DFT results

With r²SCAN+rVV10, we obtain for In4Sb3As (I-42m) an average volume per atom of 32.9 Å³ per atom.
Calculations on interstitial He in LaIrCu (Imma) with r2SCAN yield a binding energy Eb of one inserted He atom of -2.50 eV, a V(host + one He atom) − V(host) of 7.4 Å3 and a difference in total cell magnetic moment (with minus without one interstitial He atom) of 0.00 Bohr magnetons.
Calculations on orthorhombic ZnBeGe2N4 (Pmn21, No. 31) with HSE06 with spin-orbit coupling where it matters, over all directions yield an electron band mass of 0.28 m_0.
Calculations on the (10-14) face of geikielite (magnesium titanate) with PBEsol yield an ionization potential of 6.93 eV.
With fully quasi-harmonic phonons in HSE06 (with r²SCAN's k-mesh correction), we obtain for cubic Al4SbAs3 (P-43m, No. 215) an average linear thermal expansion coefficient at 300 K (HSE06, full QHA) of 4.4 10⁻⁶/K.
Calculations on monoclinic Ag2HgSnTe2Se2 (C2, No. 5) with HSE06+D3 yield an average volume per atom of 29.3 Å³ per atom.
With the study of a defect (r²SCAN, against HSE06's band edges), we obtain for a Bi_{Si} center in monoclinic Cu2ZnSiTe2Se2 (C2, No. 5) a defect formation enthalpy at mid-gap EF under the growth conditions most favourable to the defect of 1.25 eV.
Calculations on the (116) face of orthorhombic ZnGaPbSb3 (Imm2, No. 44) with r²SCAN+rVV10 yield a surface energy of 0.59 J m⁻².
Calculations on Fe3GaAl2 (P63/mmc) with r2SCAN yield an average volume per atom of 13.3 Å³ per atom.
Calculations on matlockite-type BaIF (P4/nmm) with r2SCAN yield a theoretical density of 5.34 g/cm³, an E_compound − E_competing phases of -65 meV/atom and an E_coh of 4.59 eV atom⁻¹. As measured, BaIF (P4/nmm) has a density of 5.45 g/cm³ (Eu-doped).
With DD-r²SCANH with spin-orbit coupling, we obtain for trigonal CBTS (BaCu2SnS4) (P3121, No. 152) a DD-r²SCANH direct–fundamental gap difference Eg,dir − Eg of 0.01 eV.
With r2SCAN, we obtain for HfRh2Au (P4/mmm) an average volume per atom of 15.7 Å³ per atom.
With r2SCAN, we obtain for rhombohedral MnNi4Ga3 (R-3m, No. 166) a theoretical density of 8.64 g/cm³, an E_compound − E_competing phases of 26 meV/atom, an E_coh of 4.17 eV atom⁻¹ and a DOS at EF of 0.44 per eV per atom.
With r²SCAN, against HSE06's band edges, we obtain for a vanadium-for-Hf substitution in orthorhombic HfTaN3 (Pnma, No. 62) a donor CTL below the CB minimum of 0.29 eV and a depth of the deepest CTL from the closest band edge of 0.24 eV.
With r2SCAN, we obtain for the (011) face of orthorhombic BeGeN2 (C222, No. 21) a surface energy of 2.31 J m⁻².
With r²SCAN+rVV10, we obtain for orthorhombic CuGeO3 (Pmma) an average volume per atom of 11.7 Å³ per atom. In the lab, it shows a volume of 11.95 Å³/atom (diffraction).